DFT results

We ran SevenNet-0 (machine-learned potential) on WMoSn (I4/mmm) (1.5 GPa) (remark: doubtful: it relaxed to a cell whose proportions differ from the given one's by over 8%; without LO-TO splitting) and found that its highest optical phonon frequency at Γ is 176 cm-1.
We ran PET-MAD-S 1.6 (machine-learned potential) on ordered Rb$_{0.5}$K$_{0.5}$F (Fm-3m) (remark: without LO-TO splitting) and found that its highest optical phonon frequency at Γ is 198 cm-1.
When Au$_2$TiF$_6$ (P-31m) is calculated with DFT-r2SCAN (remark: without LO-TO splitting), the highest optical phonon frequency at Γ is 599 cm-1.
We ran DFT-PBEsol on Mg$_3$Pd$_6$Ag$_2$Au (C2/m) (biaxially strained by +0.8% in the (001) plane) (remark: without LO-TO splitting) and found that its highest optical phonon frequency at Γ is 254 cm-1.
We ran PET-OMAD-S (machine-learned potential) on AuMgBi (F-43m) (at 3 GPa) (remark: without LO-TO splitting) and found that its highest optical phonon frequency at Γ is 191 cm-1.
When Li$_2$RaGeSe$_4$ (I-42m) is calculated with DFT-PBEsol (remark: without LO-TO splitting), the highest optical phonon frequency at Γ is 299 cm-1.
We ran DFT-HSE06 on Zn$_3$PtSn$_8$ (Pm-3m) (remark: without LO-TO splitting) and found that its highest optical phonon frequency at Γ is 150 cm-1.
We ran DFT-r2SCAN on magnesium titanate (MgTiO$_3$) (C2/m) (remark: without LO-TO splitting) and found that its highest optical phonon frequency at Γ is 852 cm-1. In experiments on MgTiO3 (R-3), the highest zone-centre phonon is 714 cm⁻¹ (powder, 293 K, Raman spectroscopy).
When B3 zinc oxide (-0.8% [110] uniaxial strain) is calculated with DFT-r2SCAN (remark: without LO-TO splitting), the highest optical phonon frequency at Γ is 396 cm-1. As measured, ZnO (P63mc) has a highest zone-centre phonon of 552 cm⁻¹ (the silent B1 mode, at 10 K, by inelastic neutron scattering, on a single crystal).
When Zn$_2$GaPN$_4$ (I-4) is calculated with DFT-HSE06 (remark: without LO-TO splitting), the highest optical phonon frequency at Γ is 905 cm-1.
When ordered Cs$_{0.5}$Rb$_{1.5}$Te (P-4m2) is calculated with PET-OMat-S (machine-learned potential) (remark: without LO-TO splitting), the highest optical phonon frequency at Γ is 82 cm-1.
We ran EAM (force field) on WPd$_2$Ag (P4/mmm) (biaxially strained by +1.5% in the (001) plane) (remark: without LO-TO splitting) and found that its highest optical phonon frequency at Γ is 188 cm-1.
We ran DFT-PBEsol on Zr$_2$Si$_2$TeSe (P4mm) (biaxially strained by -1% in the (110) plane) (remark: without LO-TO splitting) and found that its highest optical phonon frequency at Γ is 342 cm-1.
When Tl$_2$H$_2$I$_3$Br (Fmm2) (biaxially strained by -0.5% in the (001) plane) is calculated with DFT-PBEsol (remark: without LO-TO splitting), the highest optical phonon frequency at Γ is 1122 cm-1.
We ran MACE-MPA-0 (machine-learned potential) on Ir$_2$In$_3$ (P-3m1) (remark: without LO-TO splitting) and found that its highest optical phonon frequency at Γ is 168 cm-1.
We ran DFT-HSE06 on Cu$_2$InGaS$_4$ (I-4) (remark: without LO-TO splitting) and found that its highest optical phonon frequency at Γ is 343 cm-1.
We ran DFT-PBEsol on CaMg2H6 (P4/mmm) (remark: without LO-TO splitting) and found that its highest optical phonon frequency at Γ is 1728 cm-1.
We ran DFT-HSE06 on NaSbSe2 (R-3m) (+0.75% biaxial strain in the (11-20) plane) (remark: without LO-TO splitting) and found that its highest optical phonon frequency at Γ is 195 cm-1.
We ran PET-OMAD-S (machine-learned potential) on CdZn$_2$Se$_3$ (P3m1) (remark: without LO-TO splitting) and found that its highest optical phonon frequency at Γ is 224 cm-1.
When ordered Hg$_{0.25}$Zn$_{0.75}$Se (P-43m) is calculated with DFT (LDA) (remark: without LO-TO splitting), the highest optical phonon frequency at Γ is 221 cm-1.
We ran DFT-PBEsol on Ir$_4$Sb$_4$Se$_3$S (R3) (remark: without LO-TO splitting) and found that its highest optical phonon frequency at Γ is 324 cm-1.
We ran SevenNet-l3i5 (machine-learned potential) on Ba2Ga2O5 (C2/m) (remark: without LO-TO splitting) and found that its highest optical phonon frequency at Γ is 606 cm-1.
When magnesium telluride (MgTe) (F-43m) is calculated with PET-OMAD-S (machine-learned potential) (remark: without LO-TO splitting), the highest optical phonon frequency at Γ is 236 cm-1. When MgTe (phase not stated) is measured, the zone-centre TO phonon is 235 cm⁻¹ (300 K, Raman spectroscopy).
We ran DFT-r2SCAN on Cd$_3$Hg$_2$Zn$_3$S$_8$ (P3m1) (biaxially strained by -1% in the (0001) plane) (remark: without LO-TO splitting) and found that its highest optical phonon frequency at Γ is 340 cm-1.